Simulation summary

| Formula | Space group | Case | lab value | Theory | Remark | Result |
|---|---|---|---|---|---|---|
| ordered Cs0.5Rb0.5Li2Sb | Pmm2, No. 25 | - | - | HISS | - | calculated widest gap near the Fermi level 1.546 eV; calculated gap between filled and empty levels 1.546 eV |
| beta-indium monoselenide | - | Au replacing Se, 1-in-16 replacement | undoped InSe (P63/mmc): band gap 1.27 eV (300 K, optical absorption) | r2SCANh | doubtful | calculated widest gap near the Fermi level 0.826 eV; net spin moment of the cell 0.500 μB; largest spin moment on one atom 0.053 μB |
| Rb2CrF5 | P4/mmm, No. 123 | - | - | HSE06 | - | calculated widest gap near the Fermi level 5.139 eV; calculated gap between filled and empty levels 5.139 eV; largest spin moment on one atom 2.561 μB |
| orthorhombic perovskite lanthanum gallate | - | - | band gap 4.4 eV (orthorhombic perovskite) | PBEsol+D3(BJ) | - | calculated widest gap near the Fermi level 3.559 eV; calculated gap between filled and empty levels 3.559 eV |
| high-pressure δ-vanadium(V) oxide | - | Ir replacing vanadium, 1-in-8 replacement | undoped V2O5 (Pmmn): band gap 2.3 eV | PBEsol | doubtful | calculated widest gap near the Fermi level 0.308 eV |
| ordered In0.25Ga0.5Al0.25P | I-4, No. 82 | - | - | vdW-DF-C09 | - | calculated widest gap near the Fermi level 1.585 eV; calculated gap between filled and empty levels 1.585 eV |
| RbYIn2Cl6 | R3 | neutral Cl vacancy (site 2 of 2), 30-atom cell | - | HSEsol | - | calculated widest gap near the Fermi level 2.662 eV; calculated gap between filled and empty levels 1.086 eV; net spin moment of the cell 1 μB; largest spin moment on one atom 0.206 μB |
| AlBiO4 | Cmmm, No. 65 | neutral Al-on-Bi antisite defect, calculated in a cell of 24 atoms | - | HSE06 | - | calculated widest gap near the Fermi level 2.472 eV; calculated gap between filled and empty levels 1.195 eV; net spin moment of the cell 2 μB; largest spin moment on one atom 0.716 μB |
| ordered Sr0.75Ca0.25S | P4/mmm, No. 123 | - | - | HSE06 | - | calculated widest gap near the Fermi level 3.440 eV; calculated gap between filled and empty levels 3.440 eV |
| Cs2Cd2SPo2 | C2/m, No. 12 | neutral Cd self-interstitial, calculated in a cell of 28 atoms | - | DD-RSH-CAM | - | calculated widest gap near the Fermi level 1.213 eV; calculated gap between filled and empty levels 1.213 eV |
| sodium tetrathiotantalate | I-42m, No. 121 | Ru replacing Ta, 1-in-5 replacement | - | HSE06 | - | calculated widest gap near the Fermi level 1.207 eV; calculated gap between filled and empty levels 1.207 eV; net spin moment of the cell 1 μB; largest spin moment on one atom 0.542 μB |
| ordered Ga0.75Al0.25Sb | P-4m2, No. 115 | - | - | HISS | - | calculated widest gap near the Fermi level 1.241 eV; calculated gap between filled and empty levels 1.241 eV |